[PBEsol] Ga₂Al₂SiO₈ (Cm, #8) (remark: doubtful: it includes the strain energy of another functional's geometry): formation energy = -2.49 eV/atom
[PBEsol] valentinite (Sb₂O₃), (001) slab, 8.1 Å thin film: electron affinity = 3.66 eV
[PBE] 6H-ZnS (P63mc): volume = 20.1 Å³/atom; vs experimental value: ZnS (4-layer polytype, P63mc): volume = 19.81 Å³/atom (diffraction)
[PET-OMat-S (machine-learned potential)] TiSi (Cmmm, #65), antimony replacing silicon, substitution level 1/16: substitution energy = 1.05 eV
[PBEsol] C14 TaCo₂ (P6₃/mmc, #194), (101̄0) slab, 12.2 Å thin film: work function = 4.38 eV
[LDA] ScVSi₂ (Pmc2₁, #26), (010) slab, 15.1 Å thin film (remark: doubtful: it includes the strain energy of another functional's geometry): surface energy = 2.24 J/m2
[r2SCAN] PbSb2O6-type CaSb₂O₆ (P3̄1m, #162), (112̄0) slab, 10.5 Å thin film: electron affinity = 5.22 eV
[LDA] GeSb₂Se₄ (R3m, #160), 2D form, layer count 1 (remark: doubtful): ionization energy = 5.10 eV